DFT results

Compound  Symmetry  System  Method  Result  lab value
NiAl4Si  P4/mmm  -  r2SCAN  lattice parameter a 4.028 Å; unit cell dimension c 6.010 Å; crystal density 3.316 g cm⁻³; mean NN distance 2.453 Å  -
TiPd2  Fmmm  -  r2SCAN  lattice parameter a 4.587 Å; b 4.591 Å; unit cell dimension c 8.676 Å; crystal density 9.478 g cm⁻³; mean NN distance 2.668 Å; average distance from Ti to its 10 nearest neighbors 2.730 Å  -
t-LaVO4  -  at 3 GPa  r2SCAN  lattice parameter a 7.390 Å; unit cell dimension c 6.516 Å; crystal density 4.738 g cm⁻³; mean NN distance 1.828 Å; shortest La nearest-neighbour distance 2.439 Å; longest La–neighbour distance in the first coordination sphere 2.543 Å  LaVO4 (I41/amd) at ambient pressure: a = 7.457, c = 6.548 Å (powder)
C15 TaV2  -  (111)-plane biaxial strain: -0.8%  r2SCAN  lattice parameter a 7.092 Å; crystal density 10.54 g cm⁻³; mean NN distance 2.640 Å; shortest Ta nearest-neighbour distance 2.922 Å; longest Ta–neighbour distance in the first coordination sphere 3.110 Å; out-of-plane strain normal to (111) 1.214 %  unstrained TaV2 (Fd-3m): a = 7.16 Å (diffraction)
ScNbO4  Cmc21  (001)-plane biaxial strain: +0.8%  HSE06  lattice parameter a 3.705 Å; b 16.01 Å; unit cell dimension c 5.176 Å; crystal density 4.368 g cm⁻³; mean NN distance 1.927 Å; longest O–neighbour distance in the first coordination sphere 2.272 Å  -
ZnGa4As4S  R3m  -  r2SCAN  lattice parameter a 3.977 Å; unit cell dimension c 48.60 Å; crystal density 5.058 g cm⁻³; mean NN distance 2.408 Å  -
FeSi-type RuSi  P213  -  HSE06  lattice parameter a 4.683 Å; crystal density 8.351 g cm⁻³; mean NN distance 2.362 Å; shortest Ru nearest-neighbour distance 2.362 Å; longest Ru–neighbour distance in the first coordination sphere 2.868 Å  a = 4.7 Å (cubic, T^4), density = 8.25 g/cm³ (FeSi type)
Zn6S3Se2Te  P3m1  (0001)-plane biaxial strain: +0.75%  HSE06  lattice parameter a 4.014 Å; unit cell dimension c 19.52 Å; crystal density 4.718 g cm⁻³; mean NN distance 2.409 Å; shortest Zn nearest-neighbour distance 2.355 Å; longest Zn–neighbour distance in the first coordination sphere 2.659 Å  -
MgZnO2  Pmmn  at 8 GPa  r2SCAN  lattice parameter a 2.962 Å; b 4.175 Å; unit cell dimension c 5.909 Å; crystal density 5.532 g cm⁻³; mean NN distance 2.070 Å; shortest Zn nearest-neighbour distance 2.087 Å  -
zincblende HgTe  -  uniaxially strained by +2% along [111]  r2SCAN  lattice parameter a 6.599 Å; crystal density 7.589 g cm⁻³; mean NN distance 2.855 Å; shortest Hg nearest-neighbour distance 2.855 Å; longest Hg–neighbour distance in the first coordination sphere 2.865 Å; average lateral strain -0.560 %  unstrained HgTe (coloradoite, F-43m): density = 8.0855 g/cm³ (X-ray); unstrained HgTe (zincblende, F-43m): a = 6.453 Å (300 K)
TiSn3S6Te2  P3m1  uniaxially strained by -3% along [11-20]  r²SCAN+D3(BJ)  lattice parameter a 3.690 Å; unit cell dimension c 24.81 Å; crystal density 4.933 g cm⁻³; mean NN distance 2.577 Å; shortest Te nearest-neighbour distance 2.796 Å; longest Te–neighbour distance in the first coordination sphere 2.890 Å  -
CaGa2SiN4  I-42m  at 3 GPa  r2SCAN  lattice parameter a 4.918 Å; unit cell dimension c 7.570 Å; crystal density 4.783 g cm⁻³; mean NN distance 1.865 Å; shortest Ga nearest-neighbour distance 1.979 Å; longest Ga–neighbour distance in the first coordination sphere 1.979 Å  -
ordered Ba0.25Ca0.75S  Cmmm  -  r2SCAN  lattice parameter a 8.360 Å; b 11.79 Å; unit cell dimension c 4.160 Å; crystal density 3.124 g cm⁻³; mean NN distance 2.893 Å  -
NbV2In  P4/mmm  -  r2SCAN  lattice parameter a 3.265 Å; unit cell dimension c 6.194 Å; crystal density 7.788 g cm⁻³; mean NN distance 2.729 Å; average distance from Nb to its 9 nearest neighbors 2.720 Å; average distance from V to its 9 nearest neighbors 2.775 Å  -
ordered Ge0.5Si0.5O2  Cmmm  (001)-plane biaxial strain: +1%  r2SCAN  lattice parameter a 6.108 Å; b 6.174 Å; unit cell dimension c 2.761 Å; crystal density 5.255 g cm⁻³; mean NN distance 1.811 Å; shortest Ge nearest-neighbour distance 1.854 Å  -
TiCrMo  Imma  -  r2SCAN  lattice parameter a 4.945 Å; b 5.153 Å; unit cell dimension c 7.071 Å; crystal density 7.219 g cm⁻³; mean NN distance 2.632 Å  -
K2SrSnTe4  I-42m  -  r2SCAN  lattice parameter a 8.583 Å; unit cell dimension c 8.073 Å; crystal density 4.439 g cm⁻³; mean NN distance 3.036 Å; shortest K nearest-neighbour distance 3.538 Å; longest K–neighbour distance in the first coordination sphere 4.291 Å  -
FeGe  Pm-3m  -  r2SCAN  lattice parameter a 2.858 Å; crystal density 9.139 g cm⁻³; mean NN distance 2.475 Å; average distance from Ge to its 8 nearest neighbors 2.475 Å  -
BaAu2O4  I41/a  -1.2% uniaxial strain along [001]  r2SCAN  lattice parameter a 6.508 Å; unit cell dimension c 10.15 Å; crystal density 9.201 g cm⁻³; mean NN distance 2.107 Å; shortest Ba nearest-neighbour distance 2.744 Å; longest Ba–neighbour distance in the first coordination sphere 2.789 Å  unstrained BaAu2O4 (I41/a): a = 6.43 Å (single crystal, single-crystal X-ray diffraction)
Ca2N2S  C2/c  uniaxially strained by +1.6% along [010]  r2SCAN  lattice parameter a 13.64 Å; b 3.986 Å; unit cell dimension c 6.711 Å; crystal density 2.653 g cm⁻³; mean NN distance 1.997 Å; shortest Ca nearest-neighbour distance 2.356 Å  -
CaRhN  P42/mmc  -  r2SCAN  lattice parameter a 3.743 Å; unit cell dimension c 6.868 Å; crystal density 5.418 g cm⁻³; mean NN distance 2.094 Å  -
TaCo2Al  P4/mmm  -  r2SCAN  lattice parameter a 2.781 Å; unit cell dimension c 6.504 Å; crystal density 10.76 g cm⁻³; mean NN distance 2.503 Å  -
rutile-type ZrO2  -  at 8 GPa  r2SCAN  lattice parameter a 4.801 Å; unit cell dimension c 3.238 Å; crystal density 5.484 g cm⁻³; mean NN distance 2.073 Å; shortest O nearest-neighbour distance 2.073 Å; longest O–neighbour distance in the first coordination sphere 2.090 Å  ZrO2 (α, P21/c) at ambient pressure: density = 5.68 g/cm³
TaNb2N3  Amm2  -  PBEsol  lattice parameter a 2.862 Å; b 2.931 Å; unit cell dimension c 15.23 Å; crystal density 10.62 g cm⁻³; mean NN distance 2.209 Å  -
La4Y2O9  P-3m1  -  HSE06  lattice parameter a 3.834 Å; unit cell dimension c 18.13 Å; crystal density 6.314 g cm⁻³; mean NN distance 2.362 Å  -
SrGa4O7  C2/c  -  r2SCAN  lattice parameter a 13.49 Å; b 9.215 Å; unit cell dimension c 5.712 Å; crystal density 4.653 g cm⁻³; mean NN distance 1.878 Å; β angle of the conventional unit cell 105.8 degrees  a = 13.462, b = 9.22, c = 5.708 Å (powder XRD, on the paper's own axes)
HfZrAs2S2  Imm2  -  r2SCAN  lattice parameter a 3.626 Å; b 5.096 Å; unit cell dimension c 12.43 Å; crystal density 6.996 g cm⁻³; mean NN distance 2.530 Å  -
alpha-PbO2-type SnO2  Pbcn  -  r2SCAN  lattice parameter a 4.732 Å; b 5.743 Å; unit cell dimension c 5.238 Å; crystal density 7.032 g cm⁻³; mean NN distance 2.035 Å; average distance from Sn to its 6 nearest neighbors 2.069 Å  a = 4.714, b = 5.727, c = 5.214 Å (powder, X-ray diffraction, on the paper's own axes); SnO2 (cassiterite, P42/mnm): density = 6.95 g/cm³ (single crystal)
KSeO2F  P21/m  uniaxially strained by -0.8% along [100]  HSE06  lattice parameter a 4.499 Å; b 6.123 Å; unit cell dimension c 7.390 Å; crystal density 2.904 g cm⁻³; mean NN distance 1.923 Å; shortest Se nearest-neighbour distance 1.634 Å  -
CaWO4  I41/a  -  HSE06  lattice parameter a 5.263 Å; unit cell dimension c 11.40 Å; crystal density 6.055 g cm⁻³; mean NN distance 1.893 Å; shortest O nearest-neighbour distance 1.780 Å; longest O–neighbour distance in the first coordination sphere 1.780 Å  a = 5.24, c = 11.38 Å (scheelite), density = 6.12 g/cm³ (293 K)
Sc2GaP  Cmcm  (001)-plane biaxial strain: -1%  r2SCAN  lattice parameter a 3.819 Å; b 20.82 Å; unit cell dimension c 3.866 Å; crystal density 4.117 g cm⁻³; mean NN distance 2.538 Å; shortest Ga nearest-neighbour distance 2.530 Å  -
MoPt4  I4/m  -  r2SCAN  lattice parameter a 6.236 Å; unit cell dimension c 3.905 Å; crystal density 19.16 g cm⁻³; mean NN distance 2.743 Å; shortest Mo nearest-neighbour distance 2.757 Å; longest Mo–neighbour distance in the first coordination sphere 2.789 Å  -